{"formula": "perovskite samarium orthochromite", "xc": "vdW-DF3-opt2", "cell length a [angstrom]": 5.528, "lattice constant b [angstrom]": 7.617, "unit-cell parameter c [angstrom]": 5.322, "experiment": "a = 3.812 Å (perovskite, cubic or pseudocubic perovskite cell, on the paper's own axes)"}
{"formula": "CuSO4", "sg": "Pnma", "xc": "BLYP", "cell length a [angstrom]": 8.482, "lattice constant b [angstrom]": 6.987, "unit-cell parameter c [angstrom]": 5.189, "experiment": "a = 8.409, b = 6.709, c = 4.833 Å (crystal structure refinement, on the paper's own axes)"}
{"formula": "Rb₄Ge(P₂Se₆)₂", "sg": "Pca2₁, No. 29", "xc": "PBE+D3", "cell length a [angstrom]": 14.145, "lattice constant b [angstrom]": 7.197, "unit-cell parameter c [angstrom]": 24.165, "experiment": "a = 14.188, b = 7.357, c = 24.291 Å (293 K, diffraction, on the paper's own axes)"}
{"formula": "Ce₃Pd₃Bi₄", "sg": "I4̄3d, No. 220", "xc": "revTPSS", "cell length a [angstrom]": 9.914, "experiment": "a = 10.058 Å (cubic Y3Sb4Au3 type, XRD)"}
{"formula": "D024 ZrPd₃", "xc": "OFR2", "cell length a [angstrom]": 5.618, "unit-cell parameter c [angstrom]": 9.227, "experiment": "a = 5.623, c = 9.254 Å (TiNi3 type)"}
{"formula": "Fe₂CoGa", "sg": "F4̄3m, No. 216", "xc": "revPBE", "cell length a [angstrom]": 5.777}
{"formula": "La₃S₄", "sg": "I4̄3d, No. 220", "xc": "DFT-r2SCAN", "cell length a [angstrom]": 8.757, "experiment": "a = 8.724 Å (single crystal, 300 K)"}
{"formula": "calcium aluminum silicon nitride", "sg": "Cc, No. 9", "xc": "r2SCAN0", "cell length a [angstrom]": 9.810, "lattice constant b [angstrom]": 5.623, "unit-cell parameter c [angstrom]": 5.017, "unit cell parameter beta [degrees]": 90.13}
{"formula": "La2MgTiO6", "sg": "P21/c", "xc": "vdW-DF2", "cell length a [angstrom]": 5.672, "lattice constant b [angstrom]": 5.736, "unit-cell parameter c [angstrom]": 9.834, "unit cell parameter beta [degrees]": 125.15, "experiment": "a = 5.564 Å (powder XRD, on the paper's own axes)"}
{"formula": "disodium molybdate", "sg": "Fd3̄m, No. 227", "xc": "DFT-HSE06", "cell length a [angstrom]": 9.131, "experiment": "a = 9.12 Å (spinel)"}
{"formula": "PtCu₃", "sg": "Pm3̄m, No. 221", "xc": "r2SCAN+rVV10", "cell length a [angstrom]": 3.669, "experiment": "a = 3.717 Å (cubic)"}
{"formula": "pyrochlore LHO", "sg": "Fd3̄m, No. 227", "xc": "SCAN", "cell length a [angstrom]": 10.739, "experiment": "a = 10.792 Å (polycrystal, 295 K, synchrotron X-ray diffraction)"}